First-principles data

| Formula | Symmetry | Case | Functional | Remark | Result | expt. |
|---|---|---|---|---|---|---|
| RuNiSi2 | P4/mmm | - | PBE | - | density of states N(E) averaged over approximately EF ± 0.2 eV 0.341 states/eV per atom; average vF 4.789 10⁵ m/s | - |
| GaIn2NSb2(100) surface | I-4m2 | slab thickness = 6.1 Å | PBE+D3 | - | density of states N(E) averaged over approximately EF ± 0.2 eV 0.194 states/eV per atom | - |
| MoGeSi(110) surface | I4mm | slab thickness = 11.5 Å | PBEsol | - | density of states N(E) averaged over approximately EF ± 0.2 eV 0.539 states/eV per atom | - |
| MgNi(110) surface | Pm-3m | slab thickness = 10.6 Å | LDA | - | density of states N(E) averaged over approximately EF ± 0.2 eV 0.507 states/eV per atom | - |
| ZnCuNi2 | Fm-3m | - | PBE | doubtful | density of states N(E) averaged over approximately EF ± 0.2 eV 0.300 states/eV per atom | - |
| Ti3MoSi2C6 | C2 | (100) surface, 14.5 Å film | PBEsol | - | density of states N(E) averaged over approximately EF ± 0.2 eV 0.336 states/eV per atom | - |
| silver (Ag) | - | (0001)-oriented slab, thickness of about 7 Å, with substitution of the outermost Ag by Au | r2SCAN | - | density of states N(E) averaged over approximately EF ± 0.2 eV 0.285 states/eV per atom | - |
| marcasite iron ditelluride(001) surface | Pnnm | slab thickness = 7.7 Å | optB88-vdW | - | density of states N(E) averaged over approximately EF ± 0.2 eV 0.400 states/eV per atom; spin polarisation near the Fermi level -84.69 %; largest atomic spin magnetic moment 2.104 μ_B | - |
| MoSi2 | - | (001) film, about 8 Å thick, with As for the outermost Si | optB86b-vdW | - | density of states N(E) averaged over approximately EF ± 0.2 eV 0.685 states/eV per atom | - |
| WMoTe4 | Pmn21 | sheet, 3 layers | optB88-vdW | - | density of states N(E) averaged over approximately EF ± 0.2 eV 0.249 states/eV per atom | - |
| SnMn3 | P6_3/mmc | - | PBE | - | density of states N(E) averaged over approximately EF ± 0.2 eV 0.862 states/eV per atom; spin polarisation near the Fermi level -1.47 %; largest atomic spin magnetic moment 1.746 μ_B | ordered moment = 3 μB (hexagonal, AB-stacked breathing kagome, for Mn, neutron diffraction) |
| HfCoNiSi2 | P4/nmm | (100) surface, 7.4 Å film | r²SCAN+rVV10 | - | density of states N(E) averaged over approximately EF ± 0.2 eV 0.701 states/eV per atom | - |
| PtScMgSi(10-10) surface | P6_3mc | slab thickness = 3.7 Å | PW91 | - | density of states N(E) averaged over approximately EF ± 0.2 eV 1.064 states/eV per atom | - |
| Ga2AlLi2As | P3m1 | - | PBEsol | - | density of states N(E) averaged over approximately EF ± 0.2 eV 0.205 states/eV per atom | - |
| ZnHg2Be(001) surface | P2_1 | slab thickness = 12.6 Å | PBE+D3(BJ) | - | density of states N(E) averaged over approximately EF ± 0.2 eV 0.319 states/eV per atom | - |
| FeMnTe2 | P-3m1 | - | LDA | doubtful | density of states N(E) averaged over approximately EF ± 0.2 eV 0.647 states/eV per atom; spin polarisation near the Fermi level -2.18 % | - |
| MoWGeSi3(010) surface | Amm2 | slab thickness = 9.1 Å | r2SCAN | - | density of states N(E) averaged over approximately EF ± 0.2 eV 0.416 states/eV per atom | - |
| B20 AlPt(110) surface | - | slab thickness = 10.4 Å | PBEsol | - | density of states N(E) averaged over approximately EF ± 0.2 eV 0.366 states/eV per atom | - |
| tricopper silicide (Cu3Si) | - | (100)-oriented slab, thickness of about 7 Å, with substitution of the outermost Cu by Zn | LDA | - | density of states N(E) averaged over approximately EF ± 0.2 eV 0.237 states/eV per atom | - |
| MoTaN(100) surface | P4/nmm | slab thickness = 4.6 Å | PBE | - | density of states N(E) averaged over approximately EF ± 0.2 eV 0.696 states/eV per atom | - |
| LaLu | - | (11-20)-oriented slab, thickness of about 11 Å, with substitution of the outermost La by Sc | PBEsol | - | density of states N(E) averaged over approximately EF ± 0.2 eV 1.870 states/eV per atom | - |
| C49 zirconium disilicide(001) surface | - | slab thickness = 9.2 Å | AM05 | - | density of states N(E) averaged over approximately EF ± 0.2 eV 0.380 states/eV per atom | - |
| zinc tin antimonide (ZnSnSb2) | R3m | (11-20) surface, slab thickness = 6.7 Å | LDA | - | density of states N(E) averaged over approximately EF ± 0.2 eV 0.518 states/eV per atom | - |
| MoWSi4(110) surface | Cmme | slab thickness = 5.9 Å | WC | - | density of states N(E) averaged over approximately EF ± 0.2 eV 0.445 states/eV per atom | - |